DFT results

* CsAgO (cesium silver oxide) (I4/mmm, no. 139), -0.75% uniaxial deformation along [100]: DFT-PBEsol mean atomic volume 26.2 Å³ per atom [measured: unstrained CsAgO (I4/mmm): volume 26.96 Å³/atom (diffraction)]
* ReO3-type WO3, +2.4% biaxial strain parallel to (001): DFT-r2SCAN (remark: without LO-TO splitting) maximum zone-center phonon frequency (no LO-TO splitting) 577 cm^-1
* ordered BaZr0.5Hf0.5O3 (Fm-3m, no. 225): HSE06@PBE calculated lowest direct bandgap 5.177 eV
* ordered Al0.5In0.5 (R-3m, no. 166): PET-OMAD-S (machine-learned potential) mean atomic volume 21.2 Å³ per atom
* Gd2CoAl3 (P63/mmc): PBE+U maximum local spin moment 7.010 Bohr magnetons
* GaAlNP (Pm, no. 6), shear strain of +2.25% between the [001] and [100] directions: PET-OMat-S (machine-learned potential) lowest optical-branch frequency at the BZ center (negative for an imaginary mode) 57.30 cm^-1
* WS2 (tungsten sulfide), sheet, under an in-plane biaxial strain of +2%: WC strain energy 12.59 meV per atom, avg. in-plane σ_2D (tension > 0) 3.405 N/m
* ordered In0.5Al1.5O3 (Cm, no. 8), +0.8% biaxial strain parallel to (001): DFT-PBEsol cell parameter a 11.13 Å, unit-cell parameter b 2.994 Å, unit cell dimension c 6.298 Å, mass density 4.795 g/cm³, avg. NN distance r_NN 1.867 Å, smallest first-neighbour distance of indium 2.021 Å